According to GGA-PBEsol, tetragonal Li3PO4 [I-42m, #121] has an atomic volume of 9.6 Å³ per atom. When Li3PO4 (Pnma) is measured, the volume is 9.85 Å³/atom (diffraction). At the TM level, tetragonal Sr3Ga [P4/mmm, #123] shows a formation energy of -0.17 eV/atom. According to optB88-vdW, hexagonal Hf4Si2GeZn [P-6m2, #187] has an atomic volume of 20.0 Å³ per atom. At the PET-OMat-S (machine-learned potential) level, orthorhombic Ru3CuAl4 [Pmmm, #47] shows an atomic volume of 13.5 Å³ per atom. At the vdW-DF3-opt1 level, monoclinic In6CN2 [C2/m, #12] shows a density of electronic states g(E) within roughly 0.2 eV on either side of the Fermi level of 0.238 states/eV per atom. At the HSE level, Ta2AlC MAX phase [P63/mmc] (at 15 GPa) shows a density of electronic states g(E) within roughly 0.2 eV on either side of the Fermi level of 0.253 states/eV per atom. According to revTPSS, tetragonal ScGa2Al2 [I4/mmm, #139] (same cell size and shape as YbGa2Al2) has a density of electronic states g(E) within roughly 0.2 eV on either side of the Fermi level of 0.539 states/eV per atom. According to GGA-PBEsol, cubic K2LiGaF6 [Fm-3m, #225] (at a pressure of 5 GPa) has an atomic volume of 11.7 Å³ per atom. According to EAM (force field), Pt5Ni4Au [P4/mmm] has an isotropic shear modulus μ (Hill approximation) of 48.90 GPa, a polycrystalline Young's modulus (Hill) of 136.1 GPa, an elastic constant C11 of 303.1 GPa, an elastic constant C12 of 163.5 GPa, an elastic constant C13 of 191.6 GPa and an elastic constant C33 of 211.4 GPa. According to WC, hexagonal CoNiCu2 [P-6m2, #187] has a density of electronic states g(E) within roughly 0.2 eV on either side of the Fermi level of 0.935 states/eV per atom, a spin polarisation of the electronic states near the Fermi level of -45.79 % and a maximum atom-resolved spin moment of 1.592 Bohr magnetons. According to r²SCAN, tetragonal HfFeNiSi2 [I-4m2, #119] has an atomic volume of 13.2 Å³ per atom. At the TM level, tetragonal SrCoCdGa2 [P4/mmm, #123] (same cell size and shape as SrCoZnGa2) shows a net magnetic moment μ of 0.04 μ_B/atom. At the r²SCAN level, monoclinic HfNiSi3 [P2/m, #10] shows an atomic volume of 14.7 Å³ per atom. At the r²SCAN level, orthorhombic VCoGe [Pnma, #62] ((001) plane strained biaxially by -0.8%) shows an atomic volume of 12.5 Å³ per atom. At the r²SCAN level, Au5In [P-62m] shows an atomic volume of 18.1 Å³ per atom. At the GGA-PBEsol level, trigonal La2STeH2 [P-3m1, #164] shows an atomic volume of 19.5 Å³ per atom. According to r²SCAN, trirutile MnSb2O6 (remark: not the ground state) has a computed VBM–CBM gap of 0.00 eV. Measurements on MnSb2O6 (P321) find a band gap of 1.78 eV (nanostructure, photoacoustic spectroscopy). According to rev-vdW-DF2, SeO2 [Pmc21] (+2% biaxial strain in the (010) plane) (remark: doubtful: it relaxed to a cell whose proportions differ from the given one's by over 8%) has a harmonic average of the effective mass of holes over crystal directions of 2.595 m₀, a median energy of optical excitations of 6.213 eV, a total energy per atom referenced to zero strain of 1.801 meV per atom and a mean in-plane stress σ_∥ (positive = tensile) of 1.238 GPa. According to HSE, trigonal ordered In0.5Sc0.5N [P-3m1, #164] (same cell size and shape as GaScN2) has a computed minimum direct band gap of 3.082 eV and a harmonic average of the effective mass of holes over crystal directions of 0.808 m₀. According to GGA-PBEsol, orthorhombic Mg2MoO5 [Cmcm, #63] (at a pressure of 5 GPa) has a computed VBM–CBM gap of 1.70 eV. According to DFT-LDA, cubic PbS [Pm-3m, #221] (at a pressure of 6 GPa) has a computed VBM–CBM gap of 0.00 eV. In experiments on PbS (phase not stated) at ambient pressure, the band gap is 0.41 eV (bulk value). According to PET-OMat-S (machine-learned potential), orthorhombic Mo2W2PdPt7 [Pmm2, #25] ((001) plane strained biaxially by +0.75%) has a total energy per atom referenced to zero strain of 2.740 meV per atom and a mean in-plane stress σ_∥ (positive = tensile) of 3.754 GPa. According to r²SCAN, Ga3PAsSb [P3m1] has an atomic volume of 23.9 Å³ per atom. At the r²SCAN level, monoclinic Al5NAs2Sb2 [Cm, #8] (at a pressure of 0.5 GPa) shows a density of electronic states g(E) within roughly 0.2 eV on either side of the Fermi level of 0.064 states/eV per atom.